Simulation summary

1. ordered Hg0.125Zn0.875Se0.125Te0.875 in Pm, +1% [001] uniaxial strain: HSE06@PBE calculated bandgap energy 1.26 eV
2. YbMn2Sb2 in P-3m1, biaxially strained by -3% in the (0001) plane: DFT-PBE calculated bandgap energy 0.00 eV [experiment: unstrained YbMn2Sb2 (P-3m1): band gap = 0.4 eV (single crystal, thermal activation of resistance)]